DFT results

Calculations on orthorhombic HfSnSiGeO8 (Cmm2) with MACE-MPA-0 (machine-learned potential) yield an E_f of -2.43 eV/atom.
With LDA+SOC, we obtain for rhombohedral BiSbSTe2 (R3m) (remark: doubtful: it includes the strain energy of another functional's geometry) an E_f of -0.23 eV/atom.
With PBEsol, we obtain for hexagonal ordered W0.5Mo0.5C (P-6m2) an E_f of -0.24 eV/atom.
Calculations on In4AsSb3 (P-43m) with PET-OMat-S (machine-learned potential) yield an E_f of -0.13 eV/atom.
Calculations on PdNb2S6 (C2/m) with r²SCAN (remark: doubtful: it includes the strain energy of another functional's geometry) yield an E_f of -0.93 eV/atom.
Calculations on Bi4S4I3Cl (Pm) with SevenNet-0+D3(BJ) (machine-learned potential) yield an E_f of -0.70 eV/atom.
With PBE, we obtain for monoclinic Li4MnFe3As4O16 (Pm) (remark: not the ground state) an E_f of -1.43 eV/atom.
With LDA, we obtain for tetragonal caesium perrhenate (I41/amd) (remark: doubtful: it includes the strain energy of another functional's geometry) an E_f of -2.04 eV/atom. In the lab, CsReO4 (Pnma) shows a formation enthalpy of -1076 kJ/mol (298 K).
With PBE+D3(BJ), we obtain for orthorhombic ordered In0.75Ga0.25Sb0.5P0.5 (Amm2) an E_f of -0.09 eV/atom.
With PW91, we obtain for tetragonal TaNiAl2 (I-4m2) (remark: doubtful: it includes the strain energy of another functional's geometry) an E_f of -0.23 eV/atom.
Calculations on monoclinic BiSbTe3 (P2/m) with optB88-vdW (remark: doubtful: it includes the strain energy of another functional's geometry) yield an E_f of -0.16 eV/atom.
Calculations on Sc2YAlSi4O14 (C2) with WC (remark: doubtful: it includes the strain energy of another functional's geometry) yield an E_f of -3.23 eV/atom.
Calculations on 3R-molybdenum(IV) selenide (R3m) with LDA yield an E_f of -0.69 eV/atom. In experiments on MoSe2 (P63/mmc), the formation enthalpy is -234.4 kJ/mol (298 K, fluorine combustion calorimetry).
Calculations on triclinic In4B2As3P3 (P1) with LDA (remark: doubtful: it includes the strain energy of another functional's geometry) yield an E_f of -0.05 eV/atom.
Calculations on triclinic In2ScGaAl4O12 (P1) with r²SCAN yield an E_f of -2.73 eV/atom.
With PBEsol, we obtain for C49 titanium disilicide (remark: doubtful: it includes the strain energy of another functional's geometry) an E_f of -0.66 eV/atom. Measurements on TiSi2 (Fddd) find a formation enthalpy of -160 kJ/mol (mass spectrometry).
With PBE, we obtain for GdO (F-43m) (remark: not the ground state) an E_f of -2.70 eV/atom.
With PBEsol, we obtain for hexagonal RuIr (P-6m2) an E_f of -0.03 eV/atom.
Calculations on Co3Cu (Pm-3m) with PBEsol yield an E_f of 0.13 eV/atom.
Calculations on Mg6SeSTe4 (C2/m) with PBEsol yield an E_f of -0.97 eV/atom.
With PET-OMAD-S (machine-learned potential), we obtain for hexagonal BaSn3 (P63/mmc) an E_f of -0.52 eV/atom. In the lab, it shows a formation enthalpy of -189 kJ/mol (from Ba and grey Sn).
With optB88-vdW, we obtain for orthorhombic HfZr2MoB8 (Pmmm) (remark: doubtful: it includes the strain energy of another functional's geometry) an E_f of -0.82 eV/atom.
With PBEsol, we obtain for orthorhombic ordered Ge0.5SiSn0.5C (Imm2) an E_f of 0.20 eV/atom.
With PBE, we obtain for triclinic ordered Al0.2In0.4Ga0.4Sb (P1) (remark: doubtful: it includes the strain energy of another functional's geometry) an E_f of -0.15 eV/atom.
With PBEsol, we obtain for rhombohedral Hf2Ti2C3N (R3m) an E_f of -1.21 eV/atom.
Calculations on rhombohedral ordered ScIn0.5Ga0.5O3 (R3) with rVV10 yield an E_f of -2.76 eV/atom.
With MACE-MPA-0+D3(BJ) (machine-learned potential), we obtain for Cs3BrI2 (Cmmm) an E_f of -1.89 eV/atom.
Calculations on cubic CoCuAl (F-43m) with PBEsol yield an E_f of 0.24 eV/atom.
Calculations on ZrSnS4 (C2/m) with PET-OMat-S (machine-learned potential) (remark: doubtful: it includes the strain energy of another functional's geometry) yield an E_f of -0.89 eV/atom.
With PET-OMat-S (machine-learned potential), we obtain for tetragonal ZrV2H4 (I41/a) an E_f of -0.34 eV/atom.
With PBEsol, we obtain for monoclinic Os2CrFeSb6As2 (Cm) an E_f of -0.04 eV/atom.
Calculations on PbSi3C3Sn (Pm) with PBE yield an E_f of 0.45 eV/atom.